- trigonal As2In4NP (space group P3m1): PET-MAD-S 1.6 (machine-learned potential) volume per atom 24.2 Å³ per atom
- Sn2TeS3 (space group R-3m): r2SCAN+SOC heat of formation -0.39 eV atom⁻¹
- orthorhombic AlRu (space group Amm2): DFT-r2SCAN volume per atom 15.3 Å³ per atom; vs measured: AlRu (Pm-3m): volume = 13.39 Å³/atom (diffraction)
- MgCd2ZnS4 (space group R3m): DFT-PBEsol bulk modulus 63 GPa
- C2Ge7Si3 (space group P3m1): DFT-r2SCAN heat of formation 0.42 eV atom⁻¹
- rhombohedral O6PbSc2Ti (space group R3): DFT-r2SCAN (remark: without LO-TO splitting) highest phonon wavenumber at q = 0 (without LO–TO splitting) 685 cm-1
- monoclinic In2Li2SSe4Zn (space group Cm): DFT-PBEsol avg. NN distance at the Li site (4 neighbors) 2.487 Å
- ZnCdSn3O8 (space group Cm): DFT-PBEsol (remark: doubtful) mean electronic dielectric constant ε_∞ 4.458, polarization-averaged long-wavelength refractive index 2.111